Simulation summary

| Formula | Space group | Case | experiment | Method | Remark | Formation enthalpy [eV per atom] |
|---|---|---|---|---|---|---|
| BiFS | No. 156 | two-dimensional crystal, 1 layer | - | PET-MAD-S 1.6+D3(BJ) (machine-learned potential) | - | -1.31 |
| Cd2GeP4Si | No. 82 | - | - | HSE06 hybrid DFT | - | -0.21 |
| Y8RuCu2 | C2/m | - | - | DFT (PBEsol) | - | -0.16 |
| RuRhPt2Al4 | P4mm | - | - | r2SCAN meta-GGA | - | -1.01 |
| NiAsO4 | I41md | - | - | r2SCAN meta-GGA | - | -1.22 |
| Y-Ag compound Y5Ag | No. 123 | - | - | r2SCAN+D3(BJ)+SOC | - | -0.06 |
| Ba-Cu-In compound BaCu3In | No. 107 | - | - | r2SCAN meta-GGA | - | -0.05 |
| Y2PtSi (yttrium platinum silicide) | No. 11 | - | - | r2SCAN meta-GGA | - | -1.15 |
| Ag-Cu compound Ag5Cu4 | No. 139 | - | - | MACE-MPA-0 (machine-learned potential) | - | 0.04 |
| Mg-Gd compound Mg3Gd | No. 225 | - | - | HSE06 hybrid DFT | not the ground state; doubtful: it includes the strain energy of another functional's geometry | -0.08 |
| LiBiF4 (lithium bismuth fluoride) | No. 88 | - | - | SevenNet-0 (machine-learned potential) | - | -2.62 |
| Cs2KRbSe6 (cesium potassium rubidium selenide) | No. 8 | - | - | optPBE-vdW | - | -0.90 |
| PtV2Se6 (platinum vanadium selenide) | No. 12 | - | - | rVV10 | - | -0.51 |
| Sc-Sn-Bi compound Sc4SnBi | No. 74 | - | - | MACE-MPA-0 (machine-learned potential) | - | -0.55 |
| AsSc2Te | No. 194 | - | - | HSE06 hybrid DFT | doubtful: it includes the strain energy of another functional's geometry | -1.55 |
| LaIrGe2 (lanthanum iridium germanide) | No. 63 | - | - | GAM | doubtful: it includes the strain energy of another functional's geometry | -0.52 |
| calcium tungstate | No. 13 | - | CaWO4 (I41/a): formation enthalpy -1645 kJ/mol (298 K, Barin's thermochemical tables) | DFT-LDA | - | -2.98 |
| Rh-Ru-Ti compound Rh3Ru4Ti | No. 25 | - | - | MS0 | doubtful: it includes the strain energy of another functional's geometry | -0.17 |
| K4Ta3BiO12 (potassium tantalum bismuth oxide) | No. 229 | - | - | MACE-MPA-0 (machine-learned potential) | - | -2.41 |
| FeBi2HfO6 | P21/c | - | - | r2SCAN+rVV10 | doubtful: it includes the strain energy of another functional's geometry | -2.03 |
| CuTaVO6 (copper tantalum vanadium oxide) | No. 1 | - | - | WC | not the ground state; doubtful: it includes the strain energy of another functional's geometry | -2.14 |
| Zr-Zn-In compound Zr6Zn5In | No. 71 | - | - | r2SCAN+SOC | doubtful: it includes the strain energy of another functional's geometry | -0.31 |
| Sr2NiGe | R3m | - | - | MACE-MPA-0 (machine-learned potential) | - | -0.41 |
| CuAsF5 | C2/c | - | - | SevenNet-0+D3(BJ) (machine-learned potential) | not the ground state | -1.76 |